Calculated properties

* hexagonal intermetallic Ni3InSn2 [P6/mmm], biaxially strained by +1.5% in the (0001) plane: vdW-DF-cx calculated band gap 0.00 eV
* BaKAuF6 [C2]: r2SCAN meta-GGA (remark: doubtful) hole mass (harmonic mean over directions) 5.004 m_e
* cubic LaFeO3 [Pm-3m]: HSE06 hybrid DFT (remark: doubtful) calculated band gap 1.39 eV
* PtPd5GeSi2 [Amm2]: DFT (PBEsol) lattice constant a 3.544 Å, lattice constant b 11.14 Å, lattice constant c 6.534 Å, density 11.02 g/cm³, mean distance to the nearest neighbour 2.452 Å
* tetragonal Li2InGaSe4 (lithium indium gallium selenide) [I-4], external pressure of 8 GPa: r2SCAN meta-GGA volume 21.3 Å³ per atom
* monoclinic Sn2O3 (tin oxide) [P2_1/c]: r2SCAN meta-GGA (remark: without LO-TO splitting) top optical phonon 648 cm⁻¹
* tetragonal K4GaBr5 (potassium gallium bromide) [I4]: r2SCAN meta-GGA calculated band gap 3.83 eV
* trigonal PbCd2STe2 [P3m1]: DFT (PBEsol) (remark: doubtful) mean electronic relative permittivity 9.212, long-wavelength refractive index (mean over directions) 3.035
* orthorhombic perovskite YInO3, external pressure of 3 GPa: HSE06 hybrid DFT calculated smallest direct gap 4.437 eV
* Cu4ZrS4 [I-42m]: r2SCAN meta-GGA static permittivity 9.7
* triclinic PdS2Cl6 [P-1], external pressure of 1 GPa: EV93 calculated band gap 1.67 eV
* monoclinic Li4Ag3AuS4 (lithium silver gold sulfide) [C2/m]: EV93 mean electronic relative permittivity 5.250, long-wavelength refractive index (mean over directions) 2.291
* zinc-blende ZnS [F-43m], +2% uniaxial strain along [001]: r2SCAN meta-GGA lowest optical phonon at the zone centre (negative if imaginary) 269.3 cm⁻¹, mean electronic relative permittivity 5.435, long-wavelength refractive index (mean over directions) 2.331, birefringence (extraordinary less ordinary index) 0.021 [experiment: unstrained ZnS (F-43m): electronic permittivity 5.13; unstrained ZnS (wurtzite, P63mc): size of the birefringence 0.004 (single crystal, at 1400 nm); unstrained ZnS (β, F-43m): refractive index 2.36 (single crystal, at 600 nm)]
* tetragonal intermetallic TiTaWPt [P4mm]: MACE-MPA-0 (machine-learned potential) elastic constant C44 80.95 GPa, Poisson's ratio (Hill average) 0.331, longitudinal speed of sound in a polycrystal 4.599 km/s, transverse speed of sound in a polycrystal 2.310 km/s, elastic Debye temperature 303.4 K
* Ge3Sn6C [R3m], at 6 GPa: HSE06 hybrid DFT density of states within about 0.2 eV of the Fermi level 0.107 states/eV per atom
* YC3O6H3 [R3m]: vdW-DF-cx calculated band gap 3.80 eV
* rhombohedral intermetallic Ba2NiLi [R3m]: vdW-DF-C09 energy of formation 0.15 eV per atom
* Hg2Mg4S3Se3 [P3m1]: SevenNet-0 (machine-learned potential) volume 26.4 Å³ per atom
* tetragonal Li3SbSe4 [I-42m], in the Li3SbS4 lattice: DFT (PBEsol) calculated band gap 1.30 eV
* orthorhombic Ba4N2Se [Cmcm]: r²SCAN+rVV10 calculated band gap 0.38 eV
* tetragonal intermetallic Ir3Zn [I4/mmm]: r2SCAN meta-GGA volume 14.0 Å³ per atom
* cubic intermetallic CrMo [Fd-3m], in the VMo lattice: r2SCAN meta-GGA net moment 0.00 μB per atom
* TiZrZn2 [Fm-3m]: DFT (PBEsol) energy of formation -0.24 eV per atom
* KBiIn2I5Cl [P1]: HSE06 hybrid DFT calculated smallest direct gap 2.926 eV